{"formula": "Ni2Mn", "sg": "No. 11", "case": "-1.5% uniaxial strain along [100]", "xc": "DFT-PBEsol", "unit cell dimension a [Å]": 2.443, "lattice constant b [Å]": 4.041, "length of lattice vector c [Å]": 6.605, "ρ_calc [g/cm^3]": 8.929, "nearest-neighbor distance averaged over all atoms [Å]": 2.443, "minimum distance from Ni to its nearest neighbors [Å]": 2.443}
{"formula": "Ba3Cu2P4", "sg": "C2/m", "case": "on the lattice of Ba3Ag2P4", "xc": "HISS", "calculated electronic band gap [eV]": 0.00}
{"formula": "C20H10N2", "sg": "No. 2", "case": "at 3 GPa", "xc": "r²SCAN+D4", "mean atomic volume [Å3/atom]": 8.6, "experiment": "C20H10N2 (P-1) at ambient pressure: volume 10.24 Å³/atom (100 K, diffraction)"}
{"formula": "K2NiPbO4", "sg": "P2/m", "case": "spins ferromagnetic", "xc": "AM05+U", "largest single-site spin moment (m_max) [μ_B]": 1.763}